Computed values

Q: What does GGA-PBEsol give for Ru$_{4}$SiGe (space group P$\bar{6}$m2, no. 187)?
A: The volume is 13.4 Å³ per atom.

Q: What does GGA-PBEsol give for Mg2LiNi3In2 (space group P-4m2) (remark: doubtful: the cell isn't fully relaxed)?
A: The formation energy is -0.16 eV per atom.

Task: estimate the GGA-PBEsol result for Ga$_{2}$Zn$_{2}$C$_{3}$ (space group R3m, no. 160) (on the lattice of Zn2Sn2C3).
Answer: calculated band gap 0.00 eV

Task: estimate the PET-OMat-S (machine-learned potential) result for CdZnO$_{2}$ (space group P4/mmm, no. 123).
Answer: shear modulus (Hill average) 47.76 GPa, Young's modulus (Hill average) 128.4 GPa, elastic constant C11 204.1 GPa, elastic constant C12 93.13 GPa, elastic constant C13 111.7 GPa and elastic constant C33 193.8 GPa

Task: estimate the GGA-PBEsol result for Nb$_{2}$TaK$_{3}$O$_{9}$ (space group P4/mmm, no. 123) (+2.25% shear strain between [001] and [110]).
Answer: mean distance to the nearest neighbour 2.151 Å, shortest distance from Nb to its first shell of neighbours 1.989 Å and longest distance from Nb to its first shell of neighbours 1.999 Å

Q: What does GGA-PBE give for monoclinic sodium hydroxide (space group P2$_{1}$/m, no. 11) (+2% biaxial strain in the (001) plane, other dimensions held) (remark: doubtful)?
A: The hole mass (harmonic mean over directions) is 1.436 m_e.

Task: estimate the GGA-PBE result for IrWO$_{6}$ (space group P4/mmm, no. 123) (+0.5% biaxial strain in the (100) plane).
Answer: lattice constant c 3.809 Å, density 7.140 g/cm³, mean distance to the nearest neighbour 1.899 Å, shortest distance from Ir to its first shell of neighbours 1.897 Å, longest distance from Ir to its first shell of neighbours 1.904 Å and strain normal to the (100) plane -0.389 %

Q: What does GGA-PBE give for PbFe$_{2}$Er$_{5}$ (space group I4/mcm, no. 140)?
A: The lattice constant a is 7.262 Å and the lattice constant c is 15.06 Å.

Q: What does PET-OMAD-S (machine-learned potential) give for yttrium niobate (space group P2$_{1}$/c, no. 14) (-1.5% biaxial strain in the (100) plane, other dimensions held)?
A: The energy relative to the unstrained cell is 7.292 meV/atom and the mean in-plane stress, positive in tension is -6.064 GPa.

Q: What does r2SCAN meta-GGA give for NiTe (space group R3m)?
A: The volume is 19.1 Å³ per atom.
Experimentally, NiTe (P63/mmc) has a volume of 18.45 Å³/atom (diffraction).

Task: estimate the GGA-PBE result for 15R-zinc sulphide (space group R3m, no. 160).
Answer: energy relative to the P63mc structure -0.42 meV/atom

Q: What does r2SCAN meta-GGA give for Rh$_{6}$MgP$_{4}$ (space group P$\bar{6}$m2, no. 187) (-1% biaxial strain in the (0001) plane)?
A: The calculated band gap is 0.00 eV.